First-principles data

Rb2SnBr6 [I4/m]; GGA-PBEsol; static dielectric constant ε_0: 8
RbIn2TlSe4 [P-6m2], (10-10) plane strained biaxially by +1%; r2SCAN meta-GGA; static dielectric constant ε_0: 19
brookite (TiO2); r²SCAN+D3(BJ)-ATM; static dielectric constant ε_0: 59 [measured: static permittivity = 78 (brookite, 298 K, at 1 MHz)]
Ca2AlGa3Te8 [Pm]; GGA-PBEsol (remark: doubtful); static dielectric constant ε_0: 16
Ca2CdTe3 [P-3m1]; r²SCAN+D4; static dielectric constant ε_0: 18
SrPdO3 [Cmcm]; r2SCAN meta-GGA (remark: doubtful); static dielectric constant ε_0: 15
CaPbF6 [Fm-3m]; r2SCAN meta-GGA; static dielectric constant ε_0: 5
MgInGaHfO6 [R3]; r2SCAN meta-GGA; static dielectric constant ε_0: 14
Cu2CaSiS4 [I-42m]; GGA-PBEsol; static dielectric constant ε_0: 11
AgCd2InS4 [I-42m], (001) plane strained biaxially by -1.5%; GGA-PBEsol (remark: doubtful); static dielectric constant ε_0: 11
Li6TePo2 [Immm]; r2SCAN meta-GGA; static dielectric constant ε_0: 9
NaInSe2 [P-3m1], (0001) plane strained biaxially by -2%; r2SCAN meta-GGA; static dielectric constant ε_0: 14
KCaP [P4/nmm]; GGA-PBEsol (remark: doubtful); static dielectric constant ε_0: 27
BaBiO2I [I4mm]; r2SCAN meta-GGA; static dielectric constant ε_0: 27
GeSSe [I212121]; GGA-PBEsol; static dielectric constant ε_0: 10
ordered Sc0.25Al0.75N [R3m]; r2SCAN meta-GGA; static dielectric constant ε_0: 10 [measured: Sc0.25Al0.75N (wurtzite, P63mc): static permittivity = 12.5 (film, along c, impedance spectroscopy)]